| Crystal | Symmetry | measured | Theory | Formation energy [eV per atom] |
|---|---|---|---|---|
| thiospinel ZnCr2S4 | - | - | PBEsol | -0.77 |
| orthorhombic NaSc(SeO3)2 | Pnma | - | HSE06+D3 | -1.82 |
| FeB-type TiSi | - | formation enthalpy = -143 kJ/mol (mass spectrometry) | HSE06 | -0.81 |
| monoclinic Ba(IO3)2·H2O | C2/c | formation enthalpy = -1337 kJ/mol for Ba(IO3)2(H2O), or -1.155 eV/atom (monoclinic, 298 K) | HSE06+D3 | -1.08 |
| cubic Laves phase ZrCo2 | - | formation enthalpy = -107 kJ/mol (298 K, direct synthesis calorimetry) | r²SCAN+D4 | -0.21 |
| BiVO2(SeO3)2 | P21/c | - | vdW-DF-cx | -1.40 |
| rock-salt EuTe | Fm-3m | formation enthalpy = -389.9 kJ/mol | r²SCAN+D4 | -1.98 |
| Heusler Pd2ZrAl | Fm-3m | - | PBE | -0.81 |
| Heusler Cu2NiSn | - | Cu2NiSn (alloy, Fm-3m): formation enthalpy = -56.39 kJ/mol (298 K, tin solution drop calorimetry) | PBEsol | 0.02 |
| trirutile CoSb2O6 | - | - | rVV10 | -1.37 |
| orthorhombic LaScO3 | Pnma | - | PBEsol | -3.61 |
| tetragonal Ba3InS4Cl | I4/mcm | - | HSE06+D3 | -2.12 |
| cubic Nb3Sn | - | NbSn0.3333 (alloy, Pm-3n): formation enthalpy = -21.59 kJ/mol, or -0.1678 eV/atom (298 K, Knudsen effusion mass spectrometry at high temperature) | r²SCAN+rVV10 | -0.25 |
| Na2O | Fm-3m | formation enthalpy = -414.22 kJ/mol (298.15 K) | BLYP | -1.37 |
| hexagonal TaB2 | - | formation enthalpy = -209.2 kJ/mol (298 K) | vdW-DF-cx | -0.69 |
| Cu3N | Pm-3m | formation enthalpy = 74.4 kJ/mol (D0_9, 298.15 K) | r²SCAN+D3 | 0.28 |
| trigonal SrCd2Sb2 | P-3m1 | - | PBE | -0.52 |
| La4Cu6MnS10 | P-1 | - | BEEF-vdW | -1.23 |
| Fe2P-type Pt2Ge | - | - | rev-vdW-DF2 | -0.33 |
| kesterite Cu2ZnGeS4 | I-4 | - | PBEsol | -0.49 |
| bixbyite-type Tl2O3 | - | formation enthalpy = -93.3 kcal/mol (298 K) | HSEsol | -0.67 |
| SmCrO3 | Pnma | - | r²SCAN+D3 | -3.22 |
| rhombohedral Bi2Te3 | R-3m | formation enthalpy = -79 kJ/mol, or -0.164 eV/atom (trigonal) | PET-OMATPES (a learned potential that was trained on r²SCAN), at its own relaxed structure and not DFT's | -0.29 |
| tetragonal LaAuSb2 | P4/nmm | - | BLYP | -0.69 |
| alpha-Cs3Sb2Cl9 | P321 | - | LAK | -1.72 |
| cubic Zr3Al | Pm-3m | - | r²SCAN+D3 | -0.31 |
| α-BeH2 | Ibam | BeH2 (phase not stated): formation enthalpy = -4.6 kcal/mol, or -0.0665 eV/atom (298.15 K) | PBE0 | -0.08 |
| α-NaFeO2-type KBiSe2 | - | - | PBE | -0.80 |
| Tl3CuNb2Se12 | P21/c | - | PBE0 | -0.55 |
| alpha-GeS | - | formation enthalpy = -69 kJ/mol (298 K) | PBE | -0.26 |
| ReCl3 | R-3m | formation enthalpy = -263.8 kJ/mol (298 K) | r²SCAN | -0.88 |
| fluorite CdF2 | - | formation enthalpy = -700.4 kJ/mol (298 K, fluorine bomb calorimetry) | BEEF-vdW, with its ensemble's spread | -2.31 |